First-principles data

NbTaO₄ (space group Pmn2₁, #31) was studied in PET-MAD-S 1.6 (machine-learned potential) (remark: without LO-TO splitting), where its ω_max(Γ) equals 658 cm⁻¹.

Within PBEsol, Nb₃Rh (space group Pm3̄n, #223) (+0.8% biaxial strain parallel to (001)) is found to have a mean atomic volume of 17 A^3/atom. In the lab, unstrained Nb3Rh (Pm-3n) shows a volume of 16.73 Å³/atom (diffraction).

Within PW91, NaBiS₂ (space group R3̄m, #166) ((0001)-plane biaxial strain: +1.6%, cell clamped out of plane) is found to have a directionally averaged hole effective mass (harmonic mean) of 0.819 m_e.

HfVO₄ (space group P4̄m2, #115) was studied in MACE-MPA-0+D3(BJ) (machine-learned potential), where its mean atomic volume equals 10 A^3/atom.

MnTi2SnO6 (space group R3) was studied in SevenNet-0 (machine-learned potential), where its stiffness matrix element C44 equals 31.68 GPa, its ν (Hill average) equals 0.348, its longitudinal wave velocity of the polycrystalline aggregate equals 5.918 km/s, its speed of sound (shear waves, polycrystal) equals 2.858 km/s and its θD^el equals 415.6 K.

Pt3Se4Te2 (space group P3m1) was studied in PBE (remark: doubtful: it includes the strain energy of another functional's geometry), where its formation energy equals -0.4 eV per atom.

Within PBE, PbSn₄Se₅ (space group I4/mmm, #139) ([100] axis strained uniaxially by +2.4%) is found to have a cell length c of 30.43 Å, a density ρ of 6.281 g/cm^3, a mean NN distance of 3.007 Å, a minimum first-shell distance around Se of 2.986 Å, a d_max from Se to its first coordination shell of 3.105 Å and an average strain perpendicular to the loading direction of -0.774 %.

Within PBE, HfZrO₄ (space group Pmmn, #59) is found to have a lattice constant a of 3.612 Å, a unit-cell edge length b of 3.613 Å, a cell length c of 10.55 Å, a density ρ of 8.052 g/cm^3 and a mean NN distance of 2.073 Å.

Within PBE+D3(BJ), AuAgTe4 (space group P2/c) (-3% biaxial strain in the (100) plane) is found to have a calculated bandgap energy of 0.0 eV. As measured, unstrained AuAgTe4 (P2/c) has a band gap of 0 eV (metallic, no gap).

A two-dimensional (2D) nanosheet of GeSb₂SeTe₃ (ε_biax = -1.2% in plane) was studied in r2SCAN, where its calculated minimum direct band gap equals 0.676 eV.

Pb₂HfTiS₆ (space group Pmm2, #25) (under 4 GPa) was studied in PBE, where its d_max from Ti to its first coordination shell equals 2.462 Å and its ΔV/V0 equals -11.02 %.

Within PBEsol, TaNbW2Si8 (space group Cmmm) (Cmmm order with 100% unlike pairs) is found to have a mean atomic volume of 14 A^3/atom.

Within PBE, PbSrGe₂O₆ (space group P4/mmm, #123) is found to have a compression modulus of 157 GPa.

Pb₂TiVS₆ (space group Pmm2, #25) (+1.6% biaxial strain parallel to (001)) was studied in PET-OMat-S (machine-learned potential) (remark: doubtful: it relaxed to a cell whose proportions differ from the given one's by over 8%), where its mean atomic volume equals 25 A^3/atom.

Within r2SCAN0, SbGaS₂Te (space group Imm2, #44) is found to have a calculated bandgap energy of 1.0 eV.

MoGeSi (space group Cmcm, #63) (+2.25% shear, axes [100] and [010]) was studied in PBE, where its mean NN distance equals 2.637 Å, its minimum first-shell distance around Ge equals 2.635 Å and its d_max from Ge to its first coordination shell equals 2.753 Å.